DFT (r2SCAN) run on MoFe2B4(001) in #71, 6.3 Å film finished: electronic DOS in a window of about ±0.2 eV centered on the Fermi energy = 0.329 states/eV per atom, spin polarisation of the electronic states near the Fermi level = -28.28 %, highest spin magnetic moment among all atomic sites = 2.140 Bohr magnetons
DFT (r2SCAN) run on Ba2ZrSnO6 in #123, neutral Zr self-interstitial, 30-atom cell finished: largest host-atom relaxation distance = 2.160 Å
DFT (r2SCAN) run on AlB2-type TiB2(11-20), 10.6 Å film finished: electronic DOS in a window of about ±0.2 eV centered on the Fermi energy = 0.434 states/eV per atom
DFT-PBEsol run on Ba2CaPbGe4O12 in #139 finished: volume = 11.5 A^3/atom
SevenNet-0+D3(BJ) (machine-learned potential) run on BiAsF10 in #83 (remark: doubtful: the cell and its end members may not have kept one structure) finished: mixing energy relative to BiF5 and AsF5 in the I4/m structure = 34.18 meV/atom
DFT-PBE run on SiO2 in #5, Ag on the Si site (site 2 of 3), 1 in 8 finished: calculated widest gap in the density of states around EF = 3.825 eV, calculated energy gap between occupied and unoccupied states = 0.100 eV [measured: undoped SiO2 (phase not stated): band gap = 9.0 eV (indirect)]
DFT-PBEsol run on Bi2InSbTe6, neutral Bi vacancy defect (site 1 of 2) in a sheet, 20-atom cell, from the pure elements finished: formation enthalpy = 1.88 eV
DFT-PBE run on TiAs(11-20) in #194, 9.1 Å film finished: electronic DOS in a window of about ±0.2 eV centered on the Fermi energy = 0.799 states/eV per atom
DFT (r2SCAN) run on Fe3C, thin (100)-oriented layer, about 8 Å thick, with Co for the outermost Fe finished: electronic DOS in a window of about ±0.2 eV centered on the Fermi energy = 0.586 states/eV per atom, spin polarisation of the electronic states near the Fermi level = -53.32 %, highest spin magnetic moment among all atomic sites = 2.952 Bohr magnetons
PET-OMat-S (machine-learned potential) run on rock-salt SnSe in Fm-3m, (110) surface, 14.7 Å film finished: E_surf = 0.30 J m-2
PBE+D4 run on Al5InSb6 in P31m, (10-10) surface, 13.1 Å film finished: CBM depth below vacuum = 3.95 eV
HSE06@PBE run on cubic BaF2(111) in #225, 14.4 Å film finished: calculated band gap = 8.07 eV [measured: bulk BaF2 (Fm-3m): band gap = 10.5 eV]
DFT-PBE run on HfSiTe in P4/nmm, (100) surface, 3.7 Å film finished: calculated band gap = 0.00 eV
DFT-PBEsol run on PtPdSi in #119, neutral Pt on the Si site, 24-atom cell finished: electronic DOS in a window of about ±0.4 eV centered on the Fermi energy = 0.416 states/eV per atom
DFT (r2SCAN) run on Sn4S5Te3 in Cm, neutral Te-on-Sn antisite (site 1 of 3), 24-atom cell finished: electronic DOS in a window of about ±0.4 eV centered on the Fermi energy = 0.168 states/eV per atom
WC run on CsCl-type TaMo finished: electronic DOS in a window of about ±0.4 eV centered on the Fermi energy = 0.672 states/eV per atom, direction-averaged ωp = 8.200 eV, bulk resistivity × MFP, directional mean = 6.622 10⁻¹⁶ Ω m²
PET-OMat-S (machine-learned potential) run on TaNbW2S8 in #25, Mo on the W site (site 2 of 2), 1 in 4 (remark: doubtful: it includes the strain energy of another functional's geometry) finished: substitutional energy = -0.11 eV
PET-MAD-S 1.6+D3(BJ) (machine-learned potential) run on skippenite (Bi2Se2Te) in #166, two-dimensional crystal, 3 layers finished: energy of cleavage = 0.35 J m-2
hybrid DFT (HSE06) run on AlBAsSb(11-20) in #160, 3.9 Å film finished: calculated band gap = 1.96 eV
DFT-PBE run on PbF2 in #19 (remark: doubtful: it includes the strain energy of another functional's geometry) finished: ΔHf = -2.38 eV atom⁻¹ [measured: PbF2 (phase not stated): formation enthalpy = -664 kJ/mol (298 K)]
DFT-PBEsol run on Cu3NF3 in Pm-3m (remark: doubtful: the average over energy may be far from the value at the Fermi level itself, and can even change the other way) finished: electronic DOS in a window of about ±0.4 eV centered on the Fermi energy = 0.592 states/eV per atom
PET-MAD-S 1.6+D3(BJ) (machine-learned potential) run on InGaSeTe in #156, neutral Ga vacancy defect (next to 1 Ga and 3 Se), 32-atom cell, from the pure elements finished: formation enthalpy = 2.38 eV
DFT-PBE run on MoGeSi in Cmcm, (001) surface, 7.0 Å film finished: vacuum work function = 4.23 eV
DFT (LDA) run on Pt2Ni3Cu, thin (001)-oriented layer, about 12 Å thick ({101} on the underlying tetragonal axes), with Co for the outermost Ni finished: magnetization M = 0.55 μB/atom